beta-Sc(IO3)3 (P63): calculated and measured properties

Band gap
- expt.: 4.52 eV (UV-vis-NIR optical absorption edge)
- calculated, BEEF-vdW: 3.77 eV